First-principles data

MgSc2HfO6 (space group P-3m1), on the lattice of MgAl2HfO6 by DFT-r2SCAN → hole mass (harmonic mean over directions) 3.947 m_e
As1 Ca1 I1 Mg1 (space group #25), +1% biaxial strain in the (001) plane by MACE-MPA-0 (machine-learned potential) → volume 37 Å³ per atom
alpha-sodium disulfide, +3% uniaxial strain along [11-20] by DFT-PBEsol → lattice constant a 7.585 Å, lattice constant c 5.252 Å, density 2.055 g/cm³, mean distance to the nearest neighbour 2.505 Å, shortest distance from Na to its first shell of neighbours 2.834 Å, longest distance from Na to its first shell of neighbours 2.954 Å; vs measured: unstrained NaS (α, Na2O2 type, P-62m): density 2.01 g/cm³; unstrained NaS (P-62m): a = 7.629, c = 5.394 Å (X-ray rotation and powder photographs)
hcp copper by DFT-PBEsol → volume 11 Å³ per atom; vs measured: Cu (Fm-3m): volume 11.81 Å³/atom (diffraction)